Calculated properties

- ordered Mg0.5Zn0.5O (P-4m2), (100) biaxial strain, ε_∥ = +2.4%, ε_⊥ = 0: HSE06@PBE calculated band-gap energy 3.35 eV [expt.: Mg0.5Zn0.5O (alloy, P63mc): band gap = 4.5 eV (film)]
- W2Ni3Si Laves phase, uniaxial strain ∥ [0001]: -1%: GGA-PBEsol near-Fermi-level density of states (DOS, window half-width ≈ 0.4 eV) 0.950 states/eV per atom
- YInN2 (R-3m): LDA (VWN) calculated E_g (direct) 1.937 eV
- AuZn2 (I4/mmm), uniaxial strain ∥ [110]: +2.25%, transverse dimensions constant: PET-MAD-S 1.6 (machine-learned potential) wavenumber of the lowest-lying optical phonon at the Brillouin zone centre (negative if imaginary) 91.75 cm^-1
- ordered W0.5Mo0.5N (P-3m1), (0001) plane strained biaxially by +2%: GGA-PBE ε_⊥ (normal to the (0001) plane) -1.215 %
- CSi7 (I-42m): GGA-PBEsol Debye temperature from elastic constants 693.5 K
- ordered NbAs0.75P0.25 (P1), P1 configuration, 50% heteroatomic pairs: GGA-PBEsol volume per atom 16.7 Å^3/atom
- WTe2, sheet: MS2 conduction band minimum below the vacuum level 3.60 eV
- SnReSe4 (P3m1): rev-vdW-DF2 near-Fermi-level density of states (DOS, window half-width ≈ 0.2 eV) 0.501 states/eV per atom, spin polarisation in the vicinity of the Fermi level 53.59 %, largest single-site spin moment (m_max) 0.850 μB
- Cu2Te (C2/c): revPBE+D3 (remark: doubtful: it includes the strain energy of another functional's geometry) total-energy difference E − E_Fm-3m -0.46 meV per atom
- K2Hg3Ge2S8 (C2), +3.38% shear strain between [001] and [010]: PBE0@PBE calculated band-gap energy 3.14 eV [expt.: unstrained K2Hg3Ge2S8 (monoclinic, C2): band gap = 2.7 eV]
- Zn3P2 (Ia-3): GGA-PBE calculated band-gap energy 0.28 eV [expt.: Zn3P2 (P42/nmc): band gap = 1.5 eV]
- CaZrO3 (P4mm): GGA-PBE formation energy per atom -3.16 eV per atom [expt.: CaZrO3 (Pnma): formation enthalpy = -1766.9 kJ/mol (298 K)]
- GaSb (F-43m), on the lattice of InSb: GGA-PBEsol VRH shear modulus G 22.09 GPa, VRH Young's modulus 46.10 GPa, C11 41.43 GPa, C12 4.52 GPa, C44 24.91 GPa, longitudinal wave velocity of the polycrystalline aggregate 3.177 km s⁻¹ [expt.: unstrained GaSb (cubic, F-43m): Young's modulus = 76 GPa (298 K); unstrained GaSb (phase not stated): shear modulus = 34.2 GPa (isotropic average)]
- GaSbSe2Te (R3m): PBE+D3(BJ) mass density 6.256 g/cc, nearest-neighbor distance averaged over all atoms 2.736 angstrom, a 3.977 angstrom, c-axis lattice parameter 27.73 angstrom, ⟨d⟩ from the Ga site to its 6 NNs 2.766 angstrom
- AlIn3NSb3 (R3m): DFT-LDA (remark: without LO-TO splitting) highest-frequency Γ mode without LO–TO splitting 596 cm^-1
- NbWAl (P-6m2): GGA-PBEsol total DOS at the Fermi energy 0.663 states/eV per atom, ⟨v_F⟩ 4.591 10⁵ m/s
- ordered Ta0.5Nb0.5P (Imm2), (010) plane strained biaxially by +1.2%: GGA-PBE (remark: without LO-TO splitting) highest-frequency Γ mode without LO–TO splitting 384 cm^-1
- CaH2GeO4 (I-42d): r²SCAN average electron effective mass 0.44 m_e
- MgAl2O4 spinel (Fd-3m), -1% biaxial strain in the (001) plane: PET-OMat-S (machine-learned potential) volume per atom 9.6 Å^3/atom [expt.: unstrained MgAl2O4 (Fd-3m): volume = 9.87 Å³/atom (diffraction)]
- fcc Ag, uniaxial strain ∥ [001]: -1%: r²SCAN near-Fermi-level density of states (DOS, window half-width ≈ 0.2 eV) 0.262 states/eV per atom, ⟨v_F⟩ 14.64 10⁵ m/s
- GaScO3 (C2/m): optB88-vdW (remark: doubtful: it includes the strain energy of another functional's geometry) formation energy per atom -2.91 eV per atom
- CoPdNi2 (C2/m): GGA-PBE near-Fermi-level density of states (DOS, window half-width ≈ 0.2 eV) 1.265 states/eV per atom, ⟨v_F⟩ 2.528 10⁵ m/s, spin polarisation in the vicinity of the Fermi level -76.15 %, largest single-site spin moment (m_max) 1.831 μB
- FeCoSi4 (R-3m), +2.4% biaxial strain in the (0001) plane: LAK near-Fermi-level density of states (DOS, window half-width ≈ 0.2 eV) 0.548 states/eV per atom